DFT results

TbTaO4 (C2/c) by HSE06 → calculated band gap 4.6 eV; vs experimental value: band gap = 4.0 eV (optical transmittance)
Cl3RbSn (Amm2), (010) facet, 7.6 Å thick film by MS0 (remark: doubtful: the cells may differ in a second way, such as a distortion that only some of them made, so their differences needn't come from the stated change) → calculated band gap 3.1 eV
Sc3AlN4 (Pmmn) by HSE03 → calculated band gap 1.1 eV
CSSc2 (P63/mmc), (11-20) facet, 5.1 Å thick film by HSE06 → calculated band gap 1.2 eV
MgS2Zn (Pnma), (001) facet, 6.9 Å thick film by r²SCAN+D3(BJ)-ATM → calculated band gap 3.5 eV
AlGa3P3Sb (R3m) by sX-LDA → calculated band gap 0.2 eV
Al4IrNi2Rh (R-3m), (11-20) facet, 8.3 Å thick film by HSE06 → calculated band gap 0.0 eV
WRh8, (110) film, about 11 Å thick ({100} on the underlying cubic axes), with Pt for the outermost Rh by HSE06 → calculated band gap 0.0 eV
V10Mn (C2/m), (100) surface, 6.9 Å film by OFR2 → calculated band gap 0.0 eV
PdTi (P21/m), (010) facet, 11.3 Å thick film by HSE06 → calculated band gap 0.0 eV
Ga2PSb, (010)-oriented film, ~7 Å thick ({11-20} of the parent hexagonal lattice), outermost Ga replaced by Al by LDA → calculated band gap 0.0 eV
LaSe2 (Immm) by evGW@r²SCAN → calculated band gap 2.6 eV; vs experimental value: LaSe2 (P21/c): band gap = 1.06 eV (film, optical transmission)
La2Ni2O5 (P42/m) by r²SCAN0 → calculated band gap 4.6 eV
MoRuVW (F-43m), (110) facet, 8.7 Å thick film by HSE06 → calculated band gap 0.0 eV
C2Hf4InZn (P-6m2), (11-20) facet, 8.2 Å thick film by HSE03 → calculated band gap 0.0 eV
CHf2N2V (P3m1), (11-20) facet, 4.7 Å thick film by HSE06 → calculated band gap 0.0 eV